{"formula": "ordered AlTa0.5Nb0.5O4", "sg": "Cm, no. 8", "case": "-0.75% equibiaxial strain in (001)", "xc": "GGA-PBE", "electron band mass [mₑ]": 1.51}
{"formula": "WMoN", "sg": "P2/m, no. 10", "case": "+3% shear deformation between [010] and [100]", "xc": "WC", "density of states within about 0.2 eV of the Fermi energy [states/eV per atom]": 0.558, "strain energy Es [meV/atom]": 3.484, "τ [GPa]": 3.145}
{"formula": "rock-salt NaBr", "sg": "Fm-3m, no. 225", "case": "+1.2% equibiaxial strain in (001)", "xc": "r2SCAN+rVV10", "remark": "doubtful; without LO-TO splitting", "highest phonon wavenumber at q = 0 (without LO–TO splitting) [1/cm]": 154, "experiment": "NaBr (Fm-3m): highest zone-centre phonon = 135 cm⁻¹ (film, far-infrared transmission)"}
{"formula": "ordered Ge0.625Si0.375", "sg": "P3m1, no. 156", "case": "+3.6% [1-100] uniaxial strain", "xc": "PET-MAD-S 1.6 (machine-learned potential)", "strain energy Es [meV/atom]": 10.09, "longitudinal stress in uniaxial tension (+) or compression (−) [GPa]": 4.181}
{"formula": "In2GaP2As", "sg": "Imm2, no. 44", "case": "-0.75% equibiaxial strain in (001)", "xc": "GGA-PBE", "strain energy Es [meV/atom]": 0.867, "avg. in-plane stress (+ = tension) [GPa]": -0.690}
{"formula": "ScInGa2O6", "sg": "R3, no. 146", "case": "pressurized to 12 GPa", "xc": "GGA-PBEsol", "atomic volume [Å³/atom]": 10.2}
{"formula": "TiWC", "sg": "P3m1, no. 156", "xc": "PET-OMAD-S (machine-learned potential)", "formation enthalpy [eV per atom]": -0.54}
{"formula": "Mn2NiPdSb2", "sg": "R3m, no. 160", "xc": "GGA-PBEsol", "formation enthalpy [eV per atom]": -0.18}
{"formula": "EuNiF4", "sg": "Cmc21, no. 36", "xc": "PBE+U", "maximum atom-resolved spin moment [μB]": 6.740}
{"formula": "Pt2PdNiGe4", "sg": "Pm, no. 6", "xc": "WC", "density of states within about 0.2 eV of the Fermi energy [states/eV per atom]": 0.290}
{"formula": "CePbGa2O6", "sg": "R32, no. 155", "case": "-0.75% [0001] uniaxial strain", "xc": "GGA-PBE", "mean ε_trans [%]": 0.158}
{"formula": "ordered Mg0.5Zn0.5Se", "sg": "Cm, no. 8", "xc": "LAK", "directionally averaged hole effective mass (harmonic mean) [mₑ]": 0.503}
{"formula": "WP", "sg": "P63mc, no. 186", "xc": "GGA-PBEsol", "density of states within about 0.2 eV of the Fermi energy [states/eV per atom]": 0.638, "Fermi velocity averaged over the Fermi surface [10⁵ m/s]": 4.718, "ΔE relative to the WC-type structure [meV/atom]": 561.4}
{"formula": "Co3Cu3Sn2", "sg": "Amm2, no. 38", "case": "-4.5% equibiaxial strain in (001)", "xc": "GGA-PBEsol", "density of states within about 0.2 eV of the Fermi energy [states/eV per atom]": 0.977, "DOS spin polarization near EF [%]": -49.43, "maximum atom-resolved spin moment [μB]": 0.862, "strain energy Es [meV/atom]": 48.30, "avg. in-plane stress (+ = tension) [GPa]": -12.53}
{"formula": "InGa5P6", "sg": "P3m1", "xc": "GFN1-xTB (tight binding)", "elastic stiffness c44 [GPa]": 29.92, "ν (Hill average)": 0.285, "Vickers hardness (empirical model) [GPa]": 5.390, "polycrystalline P-wave velocity [km s⁻¹]": 5.507, "polycrystalline shear wave velocity [km s⁻¹]": 3.018, "θD from the mean sound velocity [K]": 352.6}
{"formula": "rock-salt ZrN", "xc": "GGA-PBE", "elastic stiffness c44 [GPa]": 123.9, "experiment": "C44 = 138 GPa (rock salt)"}
{"formula": "zinc-blende Sn0.5Si0.5", "case": "-3% equibiaxial strain in (111)", "xc": "HSE06@PBE", "computed E_gap [eV]": 0.78}
{"formula": "FeAu4", "sg": "R-3m, no. 166", "xc": "MACE-MPA-0 (machine-learned potential)", "B0 [GPa]": 128}
{"formula": "ordered InSe0.75S0.25", "case": "sheet", "xc": "LAK", "remark": "doubtful", "valence band maximum below the vacuum level [eV]": 6.39}
{"formula": "Hf5CuSn3", "sg": "P63/mcm", "xc": "GGA-PBEsol", "density of states within about 0.4 eV of the Fermi energy [states/eV per atom]": 0.707}
{"formula": "RbSnF3", "sg": "Pm-3m, no. 221", "case": "lattice parameters set to CsSnF3 values", "xc": "GGA-PBE", "wavenumber of the lowest-lying optical phonon at the Brillouin zone centre (negative if imaginary) [1/cm]": -182.4}
{"formula": "LuOs3B2", "sg": "P6/mmm", "case": "-0.8% biaxial strain in the (10-10) plane", "xc": "GGA-PBE", "density of states within about 0.2 eV of the Fermi energy [states/eV per atom]": 0.512, "strain energy Es [meV/atom]": 1.704, "avg. in-plane stress (+ = tension) [GPa]": -3.556}
{"formula": "K6ZnSe4", "sg": "P63mc", "xc": "r²SCAN", "lattice parameter a [Å]": 10.19, "lattice parameter c [Å]": 7.900, "density [g cm⁻³]": 2.878, "nearest-neighbor distance averaged over all atoms [Å]": 2.942}
{"formula": "SrPbAsI", "sg": "Pmm2", "case": "at 1 GPa", "xc": "GGA-PBEsol", "largest I–ligand distance in the first coordination shell [Å]": 3.149, "volumetric strain [%]": -4.736}